HSE06@PBE predicts that cubic K3Bi has a calculated minimum vertical band gap of 0.722 eV. HSE06@PBE predicts that K2NiF4-type Ba2ZrO4 has a calculated minimum vertical band gap of 5.152 eV. In experiments on unstrained SrCl2 (Fm-3m), the band gap is 7.5 eV. GW (G₀W₀@PBE) predicts that fluorite-type SrCl2 [Fm-3m] ((110) biaxial strain, ε = -0.5%) has a calculated minimum vertical band gap of 8.109 eV. Measurements on BP (F-43m) find a smallest direct gap of 4.25 eV (film, photo- and electroreflectance). GW (G₀W₀@PBE) predicts that c-BP ((001) biaxial strain, ε = +2.4%) has a calculated minimum vertical band gap of 3.933 eV. PBE0@PBE predicts that NaSbF6 [Fm-3m] has a calculated minimum vertical band gap of 8.507 eV. HSE06@PBE predicts that Ga2AlPSb2 [I-4m2] has a calculated minimum vertical band gap of 1.218 eV. Experimentally, CdTe (cubic, F-43m) at ambient pressure has a band gap of 1.45 eV. PBE0 gives zincblende CdTe (under 6 GPa pressure) a calculated minimum vertical band gap of 2.597 eV. LDA predicts that α-GeTe ((11-20) biaxial strain, ε = +3%) has a calculated minimum vertical band gap of 0.638 eV. As measured, LiZnAs (F-43m) has a band gap of 1.5 eV (direct). HSE06@PBE gives Nowotny–Juza LiZnAs a calculated minimum vertical band gap of 1.550 eV. r²SCAN gives Sr2ZnAs2 [I4/mmm] a calculated minimum vertical band gap of 1.030 eV. Measurements on AlH3 (R-3c) at ambient pressure find an optical gap of 3.72 eV (powder, UV-vis diffuse reflectance absorption edge). GW (G₀W₀@PBE) gives α-alane (AlH3) (under 3 GPa pressure) a calculated minimum vertical band gap of 5.020 eV. When unstrained ZnO (P63mc) is measured, the band gap is 3.4 eV (0 K). PBEsol gives wurtzite ZnO [P6_3mc] ((0001) biaxial strain, ε = -1%) a calculated minimum vertical band gap of 0.707 eV. GW (G₀W₀@PBEsol) predicts that BaMg2P2 [P-3m1] has a calculated minimum vertical band gap of 2.502 eV. In the lab, unstrained CdSe (sphalerite, F-43m) shows a band gap of 1.7 eV (300 K, direct). HSE06@PBE predicts that zincblende CdSe [F-43m] ((001) biaxial strain, ε = +2.4%) has a calculated minimum vertical band gap of 1.224 eV. In the lab, unstrained InN (P63mc) shows a band gap of 0.67 eV (direct). HSE06+D3(BJ) predicts that w-InN ((0001) biaxial strain, ε = -0.8%) has a calculated minimum vertical band gap of 0.721 eV. When ZnS (sphalerite, F-43m) at ambient pressure is measured, the band gap is 3.6 eV. r2SCAN+D3(BJ) predicts that zinc-blende ZnS [F-43m] (at 1.5 GPa) has a calculated minimum vertical band gap of 2.893 eV.